{"compound": "Sr3Mg2Au3Sn(010) slab", "space_group": "Amm2, No. 38", "system": "thickness t = 6.7 Å", "method": "r2SCAN meta-GGA", "average DOS within approximately ±0.2 eV of the Fermi level [states/eV per atom]": 0.558}
{"compound": "hexagonal NiS", "expt.": "volume = 13.60 Å³/atom (diffraction)", "method": "DFT-LDA", "average volume per atom [A^3/atom]": 12.5}
{"compound": "Sc4C2SbTe", "space_group": "P-6m2, No. 187", "method": "GGA-PBEsol", "incompressibility [GPa]": 107}
{"compound": "Rb2CN2", "space_group": "C2/m, No. 12", "system": "neutral rubidium interstitial (Rb(i)), vs. pure elements, 35 atoms/cell", "method": "SOGGA11", "remark": "doubtful: it includes the strain energy of another functional's geometry", "E_form [eV]": 6.12}